First-principles data

When BaCuSeF (P4/nmm) is measured, the band gap is 3.0 eV (P4/nmm, 298 K, bulk, undoped).
Task: estimate the DD-r2SCANH with spin-orbit coupling result for BaCuSeF in No. 129 (on the r2SCAN structure).
Answer: calculated band gap 2.94 eV

Q: What does HSE06 give for NiSO4·H2O in No. 15 (remark: in its own antiferromagnetic order)?
A: The net magnetization is 0.00 μB/atom.

In the lab, GdVO4 (I41/amd) shows a bulk modulus of 114.6 GPa (powder, ultrasonic measurements).
Task: estimate the revPBE, Reuss's bound, as under hydrostatic pressure result for gadolinium vanadate (GdVO4) in No. 141.
Answer: bulk modulus 106 GPa

Task: estimate the r2SCAN0 result for cesium hydroxide (CsOH) in No. 36.
Answer: calculated smallest direct gap 6.67 eV

As measured, CsTmCdTe3 (Cmcm) has a = 4.457, b = 16.824, c = 11.696 Å (293 K, diffraction, on the paper's own axes).
Task: estimate the HSEsol result for CsTmCdTe3 in Cmcm.
Answer: lattice constant a 4.433 angstrom, b-axis lattice constant 16.854 angstrom and c 11.590 angstrom

Q: What does r2SCAN+D3 give for C15 yttrium dialuminide?
A: The average volume per atom is 19.9 Å³/atom.

In experiments on CdSe (F-43m), the Young's modulus is 53 GPa (film, on GaSb (211)B substrate, nanoindentation). In experiments on CdSe (P63mc), the shear modulus is 15.3 GPa and the Poisson's ratio is 0.37.
Q: What does RPBE give for zinc-blende CdSe in F-43m?
A: The modulus of elasticity in shear (isotropic) is 14.9 GPa, the isotropic Young's modulus is 39.6 GPa, the ν_iso is 0.331, the c11 is 50.8 GPa, the c12 is 33.1 GPa and the c13 is 33.1 GPa.

In experiments on KTaO3 (Pm-3m), the electronic permittivity is 4.592.
Q: What does r²SCAN give for KTaO3 in Pm-3m (on the r2SCAN+D4 structure)?
A: The optical permittivity ε_opt is 4.91.

Q: What does PBE give for β-magnesium molybdate?
A: The lattice constant a is 10.407 angstrom, the b-axis lattice constant is 9.421 angstrom and the crystallographic angle β is 106.48 deg.

As measured, TiB2 (P6/mmm) has a shear modulus of 259 GPa (polycrystal, dynamic resonance), a Young's modulus of 529 GPa (ceramic), a Poisson's ratio of 0.11 (ceramic, hot pressed), a C11 of 690 GPa (hexagonal, single crystal, 298 K), a C12 of 48.98 GPa (single crystal, 300 K) and a C13 of 101 GPa (hexagonal).
Q: What does vdW-DF3-opt2 give for AlB2-type titanium diboride?
A: The modulus of elasticity in shear (isotropic) is 260 GPa, the isotropic Young's modulus is 585 GPa, the ν_iso is 0.124, the c11 is 658 GPa, the c12 is 70.7 GPa and the c13 is 111 GPa.

Q: What does BEEF-vdW give for pyrite iron(II) disulfide?
A: The net magnetization is 0.00 μB/atom.

Measurements on CoP3 (Im-3) find a formation enthalpy of -204.7 kJ/mol (298 K, relative to white phosphorus).
Task: estimate the r2SCAN-L result for skutterudite cobalt triphosphide.
Answer: formation energy from the elements -0.49 eV atom⁻¹

In the lab, KCN (Fm-3m) shows a formation enthalpy of -113 kJ/mol (298 K).
Task: estimate the BEEF-vdW, with its ensemble's spread result for orthorhombic potassium cyanide in No. 59.
Answer: formation energy from the elements -0.40 eV atom⁻¹

As measured, Mg7Si4O14(OH)2 (Pmma) has a volume of 9.28 Å³/atom (diffraction).
Q: What does AFQMC give for Mg7Si4O14(OH)2 in No. 5 (on the r2SCAN structure) (remark: in a supercell of 29 atoms, carried to the infinite crystal by the RPA)?
A: The average volume per atom is 9.3 Å³/atom.

Q: What does B3LYP give for spinel CuRh2S4 in No. 227?
A: The formation energy from the elements is -0.58 eV atom⁻¹.

In experiments on TlI (Pm-3m), the zone-centre TO phonon is 52 cm⁻¹ (CsCl type).
Task: estimate the MS2 result for CsCl-type thallium(I) iodide in No. 221.
Answer: TO(Γ) frequency 28.9 cm⁻¹

Task: estimate the vdW-DF3-opt2 result for iron phosphorus trisulfide (FePS3) in No. 12.
Answer: net magnetization 0.00 μB/atom

Experimentally, CsInCl3 (I4/m) has an optical gap of 3.0 eV (charge-ordered distorted double perovskite, 300 K, optical absorbance).
Q: What does rev-vdW-DF2 give for CsInCl3 in I4/m?
A: The calculated band gap is 1.80 eV.

Task: estimate the vdW-DF2 result for Ru2VGe in Fm-3m.
Answer: formation energy from the elements -0.18 eV atom⁻¹

As measured, CaSnO3 (Pnma) has a = 3.92 Å (perovskite, cubic or pseudocubic perovskite cell, on the paper's own axes).
Q: What does RPBE give for CaSnO3 in Pnma?
A: The lattice constant a is 5.797 angstrom, the b-axis lattice constant is 8.073 angstrom and the c is 5.630 angstrom.

When SmAlO3 (Pnma) is measured, the bulk modulus is 198 GPa (perovskite, isotropic aggregate).
Q: What does optB86b-vdW give for samarium orthoaluminate (SmAlO3) in No. 62?
A: The bulk modulus is 191 GPa.

In the lab, Na2ZnGe2S6 (Cc) shows a volume of 22.68 Å³/atom (293 K, diffraction).
Q: What does rVV10 give for Na2ZnGe2S6 in No. 9?
A: The average volume per atom is 23.4 Å³/atom.

Task: estimate the B3LYP result for BaSm2ZnO5 in No. 62.
Answer: formation energy from the elements -3.06 eV atom⁻¹

Experiment gives Sb2Te3 (R-3m) a formation enthalpy of -56.5 kJ/mol (rhombohedral, 298 K).
Task: estimate the r2SCAN+rVV10 result for rhombohedral antimony(III) telluride.
Answer: formation energy from the elements -0.13 eV atom⁻¹

Q: What does rev-vdW-DF2 give for Zr5Ge3 in No. 193?
A: The formation energy from the elements is -0.83 eV atom⁻¹.

Q: What does r²SCAN give for CeB4 in P4/mbm?
A: The net magnetization is 0.00 μB/atom.

Measurements on SrSe (Fm-3m) find an electronic permittivity of 4.8 (rock-salt).
Q: What does PBE+D3 give for rock-salt strontium selenide?
A: The optical permittivity ε_opt is 5.25.

When CsCl (Pm-3m) is measured, the shear modulus is 9.91 GPa (CsCl structure, polycrystal, 298 K, Voigt-Reuss-Hill average of single-crystal constants, from single-crystal elastic constants), the Young's modulus is 25 GPa (cubic, 293 K, polycrystal average from single-crystal data), the Poisson's ratio is 0.265 (CsCl type, 286 K, Hill average from single-crystal constants, ultrasonic pulse), the C11 is 36.44 GPa (single crystal, 298 K) and the C12 is 9.2 GPa (CsCl structure, single crystal, 298 K, adiabatic, ultrasonic).
Task: estimate the revPBE+D3 result for alpha-cesium chloride in No. 221.
Answer: modulus of elasticity in shear (isotropic) 8.19 GPa, isotropic Young's modulus 20.5 GPa, ν_iso 0.251, c11 31.3 GPa, c12 5.0 GPa and c13 5.0 GPa

When Co2TiGa (Fm-3m) is measured, the formation enthalpy is -217 kJ/mol (give or take 0.027, at 298 K, by direct synthesis calorimetry).
Q: What does BEEF-vdW give for L21 Co2TiGa?
A: The formation energy from the elements is -0.48 eV atom⁻¹.

When SrGa2S4 (Fddd) is measured, the static permittivity is 14 (orthorhombic).
Task: estimate the PBE result for strontium thiogallate (SrGa2S4) in No. 70.
Answer: static dielectric constant κ 9.7

Measurements on HoPt3 (Pm-3m) find a = 4.064 Å (diffraction).
Q: What does PBE give for HoPt3 in No. 221?
A: The lattice constant a is 4.108 angstrom.

Q: What does HSE06 give for scheelite zirconium germanate?
A: The calculated smallest direct gap is 5.98 eV.